Calculated properties

When BiCo2O6 (space group No. 136) is calculated with r²SCAN, the magnetic moment per atom is 0.31 μB per atom.
We ran HSE06 with spin-orbit coupling where it matters, over all directions on La2O7Sc2Sr (space group No. 139) and found that its electron effective mass is 0.82 m_e.
We ran r²SCAN+rVV10 on scheelite-type silver pertechnetate and found that its ρ is 5.69 g/cm³, its E_compound − E_competing phases is -166 meV/atom and its E_coh per atom is 4.78 eV/atom.
When the (100) surface of NaSn4Se5 (space group I4/m) is calculated with r²SCAN+rVV10, the workfunction is 4.49 eV.
We ran r²SCAN+U on YWO4 (space group Cmmm) and found that its ρ is 7.13 g/cm³ and its E_compound − E_competing phases is 74 meV/atom.
We ran HSE06 on Ge2SeS (space group P21/m) and found that its calculated lowest direct bandgap is 1.64 eV and its calculated E_g (with SOC) is 1.54 eV. Experimentally, Ge2SeS (alloy, Pnma) has a smallest direct gap of 1.38 eV (polarised absorption and photoreflectance) and a band gap of 1.38 eV (polarised absorption and photoreflectance).
We ran the study of doping limits (r²SCAN, against HSE06's band edges) on Mg3Nb2O8 (space group No. 15) and found that its n-type doping limit below the conduction band minimum is 0.66 eV.
When AlGeTe3 (space group No. 162) is calculated with r²SCAN+D4, the formation energy is -0.30 eV/atom.
When Sr2Y2O5 (space group Cmcm) is calculated with HSE06, the calculated energy gap is 4.80 eV.
We ran r²SCAN, against HSE06's band edges on a native Cu interstitial in CdCu2GeS3Se (space group No. 8) and found that its donor ionisation energy (E_C − E_D) is 0.13 eV, its acceptor ionization energy is 1.28 eV and its depth ΔE of the deepest defect level from the closer of E_c and E_v is 0.13 eV.
When BaZnOS (space group Cmcm) is calculated with r²SCAN, the formation energy is -2.06 eV/atom.
We ran r²SCAN on Cd3Se4Zn(310) (space group No. 215) (remark: perhaps lowered by a distortion) and found that its γ_surf is 0.50 J m-2.
We ran r²SCAN+rVV10 on In2PSb(101) (space group No. 122) and found that its γ_surf is 0.80 J m-2.
We ran r²SCAN on FePd9Ti2 (space group No. 123) and found that its modulus of rigidity (G) is 86 GPa and its Young's modulus E is 224 GPa.
When AuCd2Mg (space group No. 139) is calculated with r²SCAN, the volume per atom is 19.1 Å^3/atom.
When CePd2Sn2 (space group No. 11) is calculated with r²SCAN, the formation energy is -0.80 eV/atom.